Simulation summary

[GGA-PBE] cubic Cs6EuTe4 (P-43m): ΔEf = -1.08 eV/atom
[r²SCAN] cubic TiP2O7 (Pa-3): ΔEf = -2.67 eV/atom
[r2SCAN with spin-orbit coupling] KInPo2 (I4/mcm): spin splitting at the top of the valence band with the r2SCAN meta-GGA = 0.000 meV, αR (VBM, r2SCAN) = 0.00 eV Å, r²SCAN spin-splitting energy ΔE at the CBM = 0.000 meV, r2SCAN Rashba coefficient αR at the CBM = 0.00 eV Å, valley splitting at the valence band maximum (r2SCAN) = 0.000 meV
[r2SCAN+rVV10] tetragonal NaCrN2 (I-42d): magnetization M = 0.25 Bohr magnetons per atom
[diffusion Monte Carlo on cohesion (with LDA's fixed nodes, against r2SCAN)] zinc-blende BeSe (F-43m): DMC correction to E_coh = -0.13 eV/atom
[r²SCAN] LiBeSb (P63mc): volume = 17.0 Å³ per atom; vs measured: volume 16.78 Å³/atom (diffraction)
[a study of an altermagnet's splitting in HSE06 (with r2SCAN+U's k-mesh correction)] orthorhombic Co2AsO3Cl (Ama2): average altermagnetic spin splitting (HSE06) = 0.035 eV
[r2SCAN+D4] SbTeI (C2/m): reaction energy for release of solid iodine = 0.57 eV per I atom